crystal	space group	case	theory	remark	calculated E_gap [eV]	experiment
AlSCl	P3m1	-	DFT (LDA)	-	3.51	-
K2S3	Cmc21	(100) facet, 3.6 Å thick	DFT-HSE06	-	2.72	-
Np2Pt2In	P4/mbm	(100) surface, 7.6 Å film	DFT-HSE06	not the ground state	0.00	-
TaPtZn2	P4mm	-	DFT-PBEsol	-	0.00	-
Cs2AgCl7	I4/mmm	(010) surface, 15.1 Å film	PBEsol+D3(BJ)	-	0.65	-
RbScTe2	R-3m	(11-20) facet, 8.5 Å thick	HISS	-	2.46	-
BaTiV2O8	P-3m1	(10-10) facet, 4.8 Å thick	GW (G₀W₀@r²SCAN)	-	2.01	-
In5PAs4	Imm2	-	evGW0@r²SCAN	-	0.55	-
BaPt4B4	I4/m	-	HISS	-	0.00	-
NbPtSi	Pnma	(010) facet, 9.5 Å thick	HISS	-	0.00	-
Heusler ScPd2Sn	Fm-3m	-	DFT-HSE06	-	0.00	band gap 0 eV (a metal, no gap)
NaO	P63/mmc	(11-20) surface, 9.2 Å film	HISS	-	3.83	-